{"compound": "KO3At", "space_group": "R3c, #161", "method": "HSE06", "volume [Å^3/atom]": 17.0}
{"compound": "BeHgZnS3", "space_group": "Imm2, #44", "system": "+1.5% biaxial strain in the (100) plane", "method": "r²SCAN+D4", "volume [Å^3/atom]": 19.7}
{"compound": "Rb2CdGeS4", "space_group": "I-4", "method": "HSE06", "volume [Å^3/atom]": 29.1}
{"compound": "RuPt2Al4", "space_group": "R-3m, #166", "system": "+2% uniaxial strain along [0001]", "method": "r²SCAN", "volume [Å^3/atom]": 15.2}
{"compound": "KAuO2", "space_group": "C2/m, #12", "method": "r²SCAN", "volume [Å^3/atom]": 16.7, "experimental value": "KAuO2 (Pmmm): volume 15.75 Å³/atom (diffraction)"}
{"compound": "MgY2Rh2", "space_group": "Immm, #71", "system": "at 1.5 GPa", "method": "LDA", "volume [Å^3/atom]": 19.4}
{"compound": "Mg3Sc3Cu2", "space_group": "P-62m, #189", "method": "r²SCAN", "volume [Å^3/atom]": 20.1}
{"compound": "Gd3GaO", "space_group": "Pm-3m, #221", "system": "-3.6% uniaxial strain along [001]", "method": "PBEsol+U", "remark": "not the ground state", "volume [Å^3/atom]": 20.7}
{"compound": "Ni3Cu2Ga", "space_group": "P2/m", "method": "MACE-MPA-0 (machine-learned potential)", "volume [Å^3/atom]": 11.7}
{"compound": "ordered Cd0.8Hg0.2Te", "space_group": "R3m, #160", "method": "HSE06", "volume [Å^3/atom]": 35.3}
{"compound": "ordered W0.75Mo0.25", "space_group": "P4/nmm, #129", "method": "LDA", "volume [Å^3/atom]": 15.4}
{"compound": "ScTiP2", "space_group": "R-3m, #166", "system": "at 20 GPa", "method": "HSE06", "volume [Å^3/atom]": 14.7}
{"compound": "In5GaN2Bi4", "space_group": "C2, #5", "method": "r²SCAN", "volume [Å^3/atom]": 27.0}
{"compound": "HgO", "space_group": "Pm-3n, #223", "method": "LDA", "volume [Å^3/atom]": 20.8, "experimental value": "HgO (Imm2): volume 16.13 Å³/atom (diffraction)"}
{"compound": "CsO4Br", "space_group": "I4_1/amd, #141", "method": "sX-LDA", "volume [Å^3/atom]": 18.2, "experimental value": "volume 20.42 Å³/atom (diffraction)"}
{"compound": "YLu2F3Br6", "space_group": "C2/m, #12", "system": "-1% uniaxial strain along [001]", "method": "optB88-vdW", "volume [Å^3/atom]": 27.5}
{"compound": "ScGa3O6", "space_group": "P-6m2", "method": "SCAN+rVV10", "volume [Å^3/atom]": 10.9}
{"compound": "Mg4RhAg", "space_group": "P4/mmm, #123", "system": "at 4.5 GPa", "method": "HSE06", "volume [Å^3/atom]": 17.0}
{"compound": "Ga7Al", "space_group": "Fm-3m", "method": "PET-MAD-S 1.6 (machine-learned potential)", "volume [Å^3/atom]": 17.3}
{"compound": "HfSnS4", "space_group": "P3m1, #156", "system": "-0.75% biaxial strain in the (0001) plane", "method": "MACE-MPA-0+D3(BJ) (machine-learned potential)", "volume [Å^3/atom]": 21.6}
{"compound": "ZnN6", "space_group": "C2, #5", "system": "+3% uniaxial strain along [100]", "method": "r²SCAN+rVV10", "volume [Å^3/atom]": 13.6}
{"compound": "WC-type HfS", "space_group": "P-6m2", "method": "mBEEF", "volume [Å^3/atom]": 16.7}
{"compound": "CsCl-type CaPd", "method": "PET-OMAD-S (machine-learned potential)", "volume [Å^3/atom]": 20.8}
{"compound": "CuAgB2S4", "space_group": "I-4", "system": "-1.2% biaxial strain in the (100) plane", "method": "PET-OMat-S+D3(BJ) (machine-learned potential)", "volume [Å^3/atom]": 14.6}